Computed values

We ran SevenNet-l3i5 (machine-learned potential) on Mg4YNbO8 (I-4) and found that its lowest zone-center optical phonon frequency (negative if imaginary) is 88.69 1/cm.
We ran r2SCAN meta-GGA on AsB2Sb (R3m, rhombohedral) and found that its mass per unit volume is 5.682 g/cc, its average nearest-neighbor distance is 2.131 Å, its length of lattice vector a is 3.560 Å, its c lattice constant is 34.88 Å and its mean distance between the antimony site and the 4 closest atoms is 2.226 Å.
We ran r2SCAN meta-GGA on B20 AlPt (at a pressure of 12 GPa) and found that its melting point is 2222 K. Experiment gives AlPt (P213) at ambient pressure a melting point of 1827 K.
When ordered In0.5Ga0.5P (Cm, monoclinic) (at a pressure of 2 GPa) is calculated with PET-OMAD-S (machine-learned potential), the mean atomic volume is 22.0 Å^3/atom.
When B3 silver bromide ((001) in-plane biaxial strain of +1.5%) is calculated with DFT (PBE) (remark: doubtful), the static ε_r is 7.7. When unstrained AgBr (bromirite, Fm-3m) is measured, the static permittivity is 12.4.
We ran r2SCAN meta-GGA on NbO4V (P21, monoclinic) and found that its mean atomic volume is 11.0 Å^3/atom.
When O8TiV2W (P2/m, monoclinic) is calculated with DFT (PBE), the formation enthalpy is -2.43 eV per atom.
We ran DFT (PBEsol) on an atomically thin sheet of ordered InGa0.5Al0.5Se3 (biaxial strain ε_∥ = +3%) and found that its average nearest-neighbor distance is 2.488 Å, its vertical height h between the lowest and highest atoms is 3.394 Å, its minimum distance from Se to its nearest neighbors is 2.338 Å and its first-shell Se bond distance (max.) is 2.722 Å.